Simulation summary

We ran vdW-DF2 on PbRuTeO6 [P312] (at 10 GPa) (remark: without LO-TO splitting) and found that its top optical phonon is 620 cm-1.

When indium(II) selenide [C2/m, No. 12] (+1.5% biaxial (100) strain at constant perpendicular cell length) is calculated with r2SCAN+D3(BJ) (remark: doubtful: it relaxed to a cell whose proportions differ from the given one's by over 8%), the calculated band gap is 1.30 eV. When unstrained InSe (R3m) is measured, the band gap is 1.26 eV (300 K, Photoluminescence).

When Zn4SSe2Te [Pmm2, No. 25] is calculated with HSE06, the calculated band gap is 1.90 eV.

We ran PBEsol on ringwoodite (dimagnesium silicate) (-3.6% biaxial (001) strain at constant perpendicular cell length) and found that its lowest optical phonon at the zone centre (negative if imaginary) is 205.9 cm⁻¹, its mean electronic relative permittivity is 3.073, its long-wavelength refractive index (mean over directions) is 1.753 and its birefringence (extraordinary less ordinary index) is 0.015. Experimentally, unstrained Mg2SiO4 (forsterite, Pnma) has a size of the birefringence of 0.035 (at 589 nm). Experimentally, unstrained Mg2SiO4 (olivine) has a refractive index of 1.651 (at 589 nm, mean index).

We ran r2SCAN on Co4NiPd3Si4 [I-42m] (on the lattice of Pt4NiPd3Si4) and found that its net moment is 0.47 μB/atom.

We ran PBEsol on ZnHg3MgTe5 [R3m, No. 160] (uniaxially strained by +1.2% along [11-20]) and found that its energy relative to the unstrained cell is 0.561 meV/atom and its uniaxial stress, positive in tension is 0.464 GPa.

We ran r2SCAN on stannite copper cadmium tin selenide (remark: without LO-TO splitting) and found that its top optical phonon is 228 cm-1.

When WTi2C2 [R3m, No. 160] is calculated with HSE06, the energy of formation is -0.76 eV/atom.

When RbMg4P2Sb [P4/mmm] (on the lattice of RbMg4P2As) is calculated with LDA, the calculated band gap is 0.77 eV.

We ran PBEsol on Pt5Zn3 [R-3m] and found that its elastic constant C33 is 366.1 GPa, its elastic constant C44 is 73.51 GPa, its Poisson's ratio (Hill average) is 0.331, its longitudinal speed of sound in a polycrystal is 4.484 km/s, its transverse speed of sound in a polycrystal is 2.256 km/s and its elastic Debye temperature is 309.6 K.

We ran HSE06 on Al3GaN4 [C2/m, No. 12] (-1.5% biaxial (001) strain at constant perpendicular cell length) and found that its calculated smallest direct gap is 5.336 eV. When Al0.75Ga0.25N (alloy, wurtzite, P63mc) is measured, the band gap is 5.25 eV (film, 300 K, deep-UV photoluminescence).

We ran mBJ on PbMg2GeN4 [Pmn2_1, No. 31] (with the lattice vectors of Mg2SnGeN4) and found that its calculated band gap is 1.90 eV.

When Al2Ga2AsSb3 [P3m1, No. 156] (under biaxial strain of +2% in the (11-20) plane) is calculated with LDA, the calculated band gap is 0.00 eV.

When bcc metallic lithium (uniaxially strained by +1.2% along [001]) is calculated with HSE06, the calculated band gap is 0.00 eV. When unstrained Li (bcc, Im-3m) is measured, the band gap is 0 eV (a metal, no gap).

We ran BLYP on Nb2CSb MAX phase [P63/mmc] and found that its volume is 17.0 Å³/atom.

We ran HSE03 on In2GeS [R-3m] (on the lattice of In2SiS) and found that its density of states within about 0.2 eV of the Fermi level is 0.350 states/eV per atom and its mean Fermi velocity is 9.104 10⁵ m/s.